First-principles data

KLaTa2O6 in Fm-3m by SCAN => atomic volume 13 Å³ per atom
C12H12Br12 in P-1 by DSH => calculated direct band gap 6.048 eV
Sr3ZrTi2O9 in P-3m1 by PBEsol+U => effective mass of electrons 0.62 m_0
C7H3F2N in P21/m by r²SCAN+D3(BJ) => ΔH_f -0.3 eV atom⁻¹
VCo in P4/nmm by DFT-r2SCAN => magnetic moment 0.6 μB/atom
O'3-sodium nickelate in C2/m, biaxially strained by -1.5% in the (001) plane by LDA+U => highest spin magnetic moment among all atomic sites 1.006 Bohr magnetons [experiment: unstrained NaNiO2 (monoclinic Jahn-Teller distorted layered structure, C2/m): ordered moment = 1 μB (powder, for Ni, neutron diffraction)]
TbRu2GeC in Cmcm by DFT-r2SCAN => magnetic moment 1.2 μB/atom
Hf3ZrSb2As2 in P-3m1, biaxially strained by +1.5% in the (10-10) plane by DFT-PBEsol (remark: doubtful: the average over energy may be far from the value at the Fermi level itself, and can even change the other way) => density of states within about 0.4 eV of the Fermi energy 0.273 states/eV per atom
InGaBi2 in P-4m2 by DFT-r2SCAN => calculated density 7.093 g/cm3, average nearest-neighbour interatomic distance 2.810 Å, unit-cell parameter a 4.630 Å, lattice constant c 6.580 Å, Bi-site bond length averaged over the 4 nearest neighbours 2.841 Å
B6P2AsSb3 in P3m1 by SevenNet-l3i5 (machine-learned potential) => bulk elastic modulus 121 GPa
CdOsCl6 in R-3 by DFT-PBEsol => magnetic moment 0.2 μB/atom
β-molybdenum digermanide by TM => density of states within about 0.2 eV of the Fermi energy 0.203 states/eV per atom, avg. Fermi velocity v_F 4.167 10⁵ m/s
CuAg4Zn4 in I4/mmm, at the lattice parameters of AuAg4Zn4 by HISS => calculated band gap 0.0 eV
MnNi2Al3 in P4/mmm by DFT-PBEsol => ΔH_f -0.5 eV atom⁻¹
RuCu3Al in I4mm by DFT-PBEsol (remark: doubtful: the cell is unstable against strain in DFT) => elastic stiffness c11 175.5 GPa, elastic stiffness c12 193.7 GPa, elastic stiffness c13 168.0 GPa, elastic stiffness c33 214.1 GPa, elastic stiffness c44 135.3 GPa
Hf2Co4MgZn in Amm2 by DFT-r2SCAN (remark: doubtful: it includes the strain energy of another functional's geometry) => ΔH_f -0.2 eV atom⁻¹